- Mg<sub>2</sub>NaInSe<sub>4</sub> (Cm): r²SCAN computed band gap E<sub>g</sub> 1.46 eV
- La<sub>2</sub>Cu<sub>2</sub>Zn (Immm): LDA computed band gap E<sub>g</sub> 0.00 eV
- 27R-SiC (R3m): HSEsol computed band gap E<sub>g</sub> 2.87 eV; vs measured: SiC (8H, P63mc): band gap = 2.86 eV (indirect, exciton gap)
- HgGaAlS3Se (P1), -2% biaxial strain in the (010) plane: MVS computed band gap E<sub>g</sub> 2.75 eV
- YMoC<sub>2</sub> (P6<sub>3</sub>/mmc), fixed ScMoC<sub>2</sub> cell: WC computed band gap E<sub>g</sub> 0.00 eV
- NaSrInF<sub>6</sub> (P312): DD-r2SCANH computed band gap E<sub>g</sub> 11.61 eV
- Ba2ZrSnO6 (Fm-3m): HSE06 computed band gap E<sub>g</sub> 5.94 eV; vs measured: BaZr0.5Sn0.5O3 (alloy, Pm-3m): band gap = 4.2 eV (UV-vis diffuse reflectance at room temperature)
- In<sub>2</sub>GaAl<sub>2</sub>N<sub>5</sub> (I-4m2): DD-r2SCANH+SOC computed band gap E<sub>g</sub> 2.57 eV
- MgZn<sub>2</sub>In<sub>2</sub>Se<sub>6</sub> (P1), +1% equibiaxial strain in (100): revPBE0 computed band gap E<sub>g</sub> 2.66 eV
- Ba<sub>2</sub>CdB<sub>2</sub>O<sub>6</sub> (C2/m), uniaxial [010] strain of +3%, laterally clamped: RS-DDH computed band gap E<sub>g</sub> 6.11 eV
- Ba<sub>2</sub>CaO<sub>3</sub> (Immm): PBEsol computed band gap E<sub>g</sub> 1.94 eV
- CdBeSSe (Pmn21), +0.8% biaxial strain in the (001) plane: TASK computed band gap E<sub>g</sub> 3.43 eV
- RbZnSb (P6<sub>3</sub>/mmc): M06-SX computed band gap E<sub>g</sub> 1.08 eV
- HfTa<sub>2</sub>Al<sub>4</sub> (I4/mmm): AM05 computed band gap E<sub>g</sub> 0.00 eV
- Ta<sub>2</sub>ZrWC<sub>3</sub> (R3m), fixed Ta<sub>2</sub>NbWC<sub>3</sub> cell: r²SCAN computed band gap E<sub>g</sub> 0.00 eV
- WTiRh6 (P-6m2): HSE12 computed band gap E<sub>g</sub> 0.00 eV
- CdHgZn<sub>2</sub>Te<sub>4</sub> (P3m1): HSE06 computed band gap E<sub>g</sub> 1.11 eV
- TiRu<sub>6</sub>P<sub>4</sub> (P-6m2): r²SCAN computed band gap E<sub>g</sub> 0.00 eV
- Si<sub>2</sub>SeS<sub>3</sub> (C2): HSE06 computed band gap E<sub>g</sub> 3.90 eV
- ScTlTe<sub>3</sub> (Cmc2<sub>1</sub>): HSE06+D3(BJ) computed band gap E<sub>g</sub> 0.31 eV
- β-cristobalite silicon dioxide (I-42d), +1% uniaxial deformation along [100]: r²SCAN computed band gap E<sub>g</sub> 6.48 eV; vs measured: unstrained SiO2 (amorphous, fused silica): band gap = 9.0 eV (298 K)
- zinc-blende ZnSe (F-43m), +2% biaxial strain in the (110) plane: WC computed band gap E<sub>g</sub> 0.90 eV; vs measured: unstrained ZnSe (zincblende, F-43m): band gap = 2.67 eV
- CrB-type niobium monoboride (Cmcm), (010) biaxial strain, ε<sub>∥</sub> = +4.5%, ε<sub>⊥</sub> = 0: HSE06 computed band gap E<sub>g</sub> 0.00 eV; vs measured: unstrained NbB (Cmcm): band gap = 0 eV (a metal, no gap)
- ZnCd3STe3 (P3m1): HSE06 computed band gap E<sub>g</sub> 0.89 eV